3R-MoSSe, 2D sheet, number of layers: 1 | r2SCAN | theoretical minimum direct band gap: 1.781 eV
CdZnCl4 (C2/m) | PBE+D3(BJ) | theoretical minimum direct band gap: 3.811 eV
(11-20) rhombohedral Mg2AsI surface (R3m, rhombohedral), t_film = 8.9 Å | HSE06@PBE | theoretical minimum direct band gap: 2.120 eV
(110) orthorhombic LiBiI4 surface (Imma, orthorhombic), t_film = 6.3 Å | PBE | theoretical minimum direct band gap: 2.246 eV
(100) tetragonal HfO2 surface (P4_2/nmc, tetragonal), t_film = 9.0 Å | PBE | theoretical minimum direct band gap: 3.256 eV; vs experiment: bulk HfO2 (phase not stated): smallest direct gap 5.9 eV
(101) defect stannite ZnGa2S4 surface, t_film = 13.9 Å | HSE06+D4 | theoretical minimum direct band gap: 3.105 eV
(100) orthorhombic ordered CdSe0.5Te0.5 surface (Pmn2_1, orthorhombic), t_film = 8.9 Å | LDA | theoretical minimum direct band gap: 1.408 eV
(10-10) wurtzite CdTe surface, t_film = 4.0 Å | HSE06@PBE | theoretical minimum direct band gap: 2.360 eV; vs experiment: CdTe (P63mc): band gap 1.47 eV (film, UV-Vis absorption)